formula	space group	case	method	remark	ionization energy [eV]	lab value
MgSnCS(11-20) surface	R3m	3.8 Å slab	PBE+D3	-	5.23	-
CdBe4S3Se2(11-20) surface	R3m	3.6 Å slab	r²SCAN+D4	-	6.61	-
Ga2TeSe	P-3m1	2D sheet, thickness 1 layer	HSE06@PBE	doubtful	5.77	-
CaAgGaSb2(11-20) surface	P3m1	6.8 Å slab	PBEsol	-	4.08	-
InGaP2(11-20) surface	P3m1	4.0 Å slab	PBEsol	-	5.69	-
Sc2Ge2S5	-	2D sheet	PBEsol	-	5.93	-
SiSn(1 0 0) surface	Ama2	6.3-Å-thick slab passivated with hydrogen	PBEsol	-	4.76	-
SiGe3H	-	2D sheet	HSE06	-	4.66	-
Ge2SSe	Pmc21	2D sheet, 4L	LDA	doubtful	4.54	Ge2SSe (alloy, Pnma): ionisation energy = 5.6 eV (XPS)
BiSbTe3	P2/m	sheet, 2 layers	PBE+D3(BJ)	-	4.78	-
WS2	-	2D sheet	LDA	-	5.93	-
GaAl2P3	P3m1	(11-20) surface, 7.7 Å film	revPBE	-	5.49	-
Zn2SnO4(0 1 0) surface	Pbam	9.7 Å slab	PBE	-	6.18	Zn2SnO4 (Fd-3m): ionisation energy = 7.94 eV
GeSb2Se2Te2	-	2D sheet	optB88-vdW	doubtful	6.06	-
Ga2AlAs3(11-20) surface	P3m1	4.0 Å slab	PBEsol	-	5.39	-
zinc-blende SnC	F-43m	(110) surface, 3.6 Å film, hydrogen-capped	PBE0@PBE	-	5.87	-
ScInN2(11-20) surface	R-3m	6.5 Å slab	PBE	-	4.05	-
W4S5Se3	Cm	sheet, 2 layers	HSE06@PBE	doubtful	4.74	-
alpha-PbO	-	2D sheet, 3L	PBE0@PBE	-	5.24	-
rock-salt NaCl(1 1 0) surface	-	14.1 Å slab	PBE0@PBE	-	7.70	NaCl (Fm-3m): ionisation energy = 8.54 eV (photoelectric threshold)
Ta2O5(1 1 0) surface	Cmmm	3.7 Å slab	PBE	-	6.80	-
In6Se5S	Cm	2D sheet, thickness 1 layer	PBE+D3(BJ)	doubtful	6.06	-
TlGaTe2(1 0 1) surface	I4/mcm	10.5 Å slab	HSE06@PBE	-	4.88	-
BiSb3Se2Te4	Cm	sheet, 2 layers	r²SCAN+D3(BJ)	doubtful	4.89	-